rock salt MnO (Fm-3m, No. 225), start: HSE06 by spin-polarised G0W0 from HSE06 -> height of the lowest empty d state above the conduction band bottom from one-shot GW on top of HSE06 2.03 eV
TlAgHgTe2 (I-4m2) by r²SCAN+rVV10 -> ρ_calc 8.70 g/cm3, energy above the convex hull of competing phases 49 meV/atom, cohesive energy 2.42 eV per atom
NiI2Br2 (C2/m) by r²SCAN+rVV10 -> net spin moment 0.00 μ_B/atom
YEuLi2O4 (P2_1, No. 4), U: 5, valence: 3 by r²SCAN+U, with Eu³⁺ and U = 5 eV -> r2SCAN+U bandgap with 4f electrons treated as valence 2.51 eV
TiTaS4 (P2/m) by r²SCAN+rVV10 -> E_form -1.37 eV per atom
Ta2YBaN5 (P4/mmm, No. 123) by DFT (r2SCAN) -> volume 14.0 Å3/atom
ScHgKO3 (P-1, No. 2) by DFT (r2SCAN) -> E_form -2.15 eV per atom
YRbS2 (R3m, No. 160) by hybrid DFT (HSE06) -> theoretical E_gap 3.44 eV; vs lab value: YRbS2 (R-3m): band gap = 4.04 eV (doped, band edge in photoluminescence excitation)
Cd4BaNa (P6_3mc, No. 186) by DFT (r2SCAN) -> net spin moment 0.00 μ_B/atom
AuCuBr4 (P4_2/m, No. 84) by r²SCAN+rVV10 -> ρ_calc 5.51 g/cm3, energy above the convex hull of competing phases 28 meV/atom, cohesive energy 2.57 eV per atom
CdCuO2 (C2, No. 5) by hybrid DFT (HSE06) -> theoretical smallest direct band-gap energy E_g,dir 2.11 eV
CuTa3Se6 (P-62m) by DFT (r2SCAN) -> volume 24.1 Å3/atom
NiKO2 (Cmcm, No. 63) by DFT (r2SCAN) -> first-step weight loss due to O2 release 3.1 %
MnLaGe3 (Pm-3m, No. 221) by DFT (PBE) -> ρ_calc 6.53 g/cm3, energy above the convex hull of competing phases 229 meV/atom, cohesive energy 4.10 eV per atom, density of states at the Fermi level 0.76 per eV per atom
2H-WTe2 (P63/mmc) by hybrid DFT (HSE06) -> theoretical E_gap 1.25 eV; vs lab value: WTe2 (1T', 6-layer polytype): band gap = 0.06 eV (quantum spin Hall monolayer on bilayer graphene/6H-SiC, scanning tunneling spectroscopy)
CdHgTe2 (P-4m2, No. 115) by hybrid DFT (HSE06) -> theoretical E_gap 0.72 eV